Experiment gives KCu2VSe4 (Ama2) a volume of 24.37 Å³/atom (293 K, diffraction). Within r²SCAN+rVV10, orthorhombic KCu2VSe4 [#28] is found to have a mean atomic volume of 25.8 Å³/atom. hexagonal Sc4CoC2O [#194] was studied in GGA-PBEsol, where its mean atomic volume equals 13.1 Å³/atom. tetragonal Zr2TiPb [#131] was studied in GGA-PBE, where its mean atomic volume equals 21.7 Å³/atom. Measurements on LiAlO2 (P41212) find a volume of 10.52 Å³/atom (diffraction). tetragonal LiAlO2 [#92] was studied in GGA-PBEsol, where its mean atomic volume equals 10.5 Å³/atom. Within r²SCAN+rVV10, K2CuBeCl6 [P21/m] is found to have a mean atomic volume of 24.7 Å³/atom. MnFeRh2Te2 [P-4m2] was studied in r2SCAN meta-GGA, where its mean atomic volume equals 19.2 Å³/atom. Mn2Ni4GaGe [P4/mmm] was studied in r2SCAN meta-GGA, where its mean atomic volume equals 12.0 Å³/atom. In experiments on NdTl (Pm-3m), the volume is 28.49 Å³/atom (diffraction). B2 NdTl was studied in GGA-PBE, where its mean atomic volume equals 29.9 Å³/atom. Within GGA-PBE, orthorhombic K2TiO3 [#36] is found to have a mean atomic volume of 19.7 Å³/atom. When LiInSn (F-43m) is measured, the volume is 24.80 Å³/atom (diffraction). half-Heusler LiInSn was studied in r²SCAN+rVV10, where its mean atomic volume equals 24.9 Å³/atom. orthorhombic K2PtSe2 [#71] was studied in rev-vdW-DF2, where its mean atomic volume equals 26.7 Å³/atom. hexagonal BaHgPb [#187] was studied in r2SCAN meta-GGA, where its mean atomic volume equals 33.8 Å³/atom. As measured, V3Rh (Pm-3n) has a volume of 13.54 Å³/atom (diffraction). Within GGA-PBE, cubic V3Rh [#223] is found to have a mean atomic volume of 13.6 Å³/atom. monoclinic MnCr4VS8 [#10] was studied in r2SCAN meta-GGA, where its mean atomic volume equals 17.1 Å³/atom. rhombohedral AlV3O6 [#146] was studied in r²SCAN+rVV10, where its mean atomic volume equals 9.6 Å³/atom. Within DFT-LDA, tetragonal Tl2Pb2Te3 [#82] is found to have a mean atomic volume of 31.2 Å³/atom. Within vdW-DF3-opt2, triclinic NbWO3Br5 [#1] is found to have a mean atomic volume of 25.3 Å³/atom. Within r²SCAN+rVV10, monoclinic TlBaCl5 [#15] is found to have a mean atomic volume of 27.1 Å³/atom. Within r2SCAN meta-GGA, cubic BaHg2In [#225] is found to have a mean atomic volume of 29.4 Å³/atom. In the lab, K2CuNbS4 (Fddd) shows a volume of 26.50 Å³/atom (diffraction). orthorhombic K2CuNbS4 [#70] was studied in r²SCAN+rVV10, where its mean atomic volume equals 25.5 Å³/atom. LiLaOTe [P4/nmm] was studied in r²SCAN+rVV10, where its mean atomic volume equals 21.4 Å³/atom. hexagonal Sr3FeN3 [#176] was studied in r2SCAN meta-GGA, where its mean atomic volume equals 18.9 Å³/atom. hexagonal LuPdIn [#189] was studied in r2SCAN meta-GGA, where its mean atomic volume equals 20.7 Å³/atom. Within r²SCAN+rVV10, RbSiF5 [P4/mmm] is found to have a mean atomic volume of 15.1 Å³/atom. Within r²SCAN+D4, monoclinic (HClO)2(Cl2) [#14] is found to have a mean atomic volume of 20.1 Å³/atom. Within GGA-PBE, double perovskite Ca2CoTaO6 is found to have a mean atomic volume of 11.3 Å³/atom. Experiment gives ZnTe (P63mc) a volume of 27.59 Å³/atom (diffraction). Within HSEsol, wurtzite ZnTe [P63mc] is found to have a mean atomic volume of 28.0 Å³/atom. Experiment gives HoRh (Pm-3m) a volume of 19.44 Å³/atom (diffraction). CsCl-type HoRh was studied in GGA-PBE, where its mean atomic volume equals 19.8 Å³/atom. Within r2SCAN meta-GGA, monoclinic LiCaSbO4 [#10] is found to have a mean atomic volume of 11.9 Å³/atom. tetragonal LaCo4Tl4 [#87] was studied in GGA-PBEsol, where its mean atomic volume equals 19.2 Å³/atom. Y3Au4Ge4 [Immm] was studied in r2SCAN meta-GGA, where its mean atomic volume equals 20.7 Å³/atom. Within r²SCAN+rVV10, cubic YXeBr3 [#214] is found to have a mean atomic volume of 38.5 Å³/atom.